First-principles data

## C₄GeSi₆Sn (space group P1), +1% (001) biaxial strain
DFT-r2SCAN results
lattice constant a: 3.226 Å
length of lattice vector b: 5.716 Å
c lattice constant: 9.174 Å
mass per unit volume: 4.067 g/cm³
average nearest-neighbour interatomic distance: 2.011 Å
shortest Sn–X distance (X in the first shell): 2.480 Å

## Cs2RbNi2F9 (space group P63/mmc)
PBE+U results
lattice constant a: 6.239 Å
c lattice constant: 15.17 Å

## novgorodovaite (CaCH₂O₃Cl)
DFT-r2SCAN results
lattice constant a: 9.808 Å
length of lattice vector b: 7.329 Å
c lattice constant: 6.931 Å
mass per unit volume: 2.430 g/cm³
average nearest-neighbour interatomic distance: 1.414 Å
conventional unit-cell parameter β: 131.0 °
lab value: b = 7.38 Å (single crystal, 297 K, single-crystal X-ray diffraction, on the paper's own axes)

## NaTaO2S (space group P4/mmm)
DFT-PBEsol results
lattice constant a: 3.916 Å
c lattice constant: 4.948 Å
mass per unit volume: 5.863 g/cm³
average nearest-neighbour interatomic distance: 2.224 Å

## MgO₂Zn (space group P3m1), external pressure of 10 GPa
DFT-PBE results
lattice constant a: 3.209 Å
c lattice constant: 10.27 Å
mass per unit volume: 4.411 g/cm³
average nearest-neighbour interatomic distance: 1.949 Å

## TiTaAl4 (space group Imma), +3% uniaxial strain along [010]
DFT-PBEsol results
lattice constant a: 3.897 Å
length of lattice vector b: 4.051 Å
c lattice constant: 24.17 Å
mass per unit volume: 5.862 g/cm³
average nearest-neighbour interatomic distance: 2.713 Å
shortest Al–X distance (X in the first shell): 2.681 Å

## tausonite (strontium titanium trioxide), +2% (111) biaxial strain
DFT-PBE results
lattice constant a: 3.979 Å
mass per unit volume: 4.840 g/cm³
average nearest-neighbour interatomic distance: 2.148 Å
shortest Ti–X distance (X in the first shell): 1.990 Å
longest center-to-vertex distance in the Ti coordination polyhedron: 1.990 Å
out-of-plane strain ε_⊥ for the (111) orientation: -1.155 %
lab value: unstrained SrTiO3 (cubic, Pm-3m): a = 3.9 Å; unstrained SrTiO3 (isometric, Pm-3m): density = 5.13 g/cm³ (single crystal)

## beta-zinc pyrovanadate, external pressure of 3 GPa
DFT-PBE results
lattice constant a: 6.561 Å
length of lattice vector b: 8.510 Å
c lattice constant: 5.007 Å
mass per unit volume: 4.235 g/cm³
average nearest-neighbour interatomic distance: 1.774 Å
shortest V–X distance (X in the first shell): 1.706 Å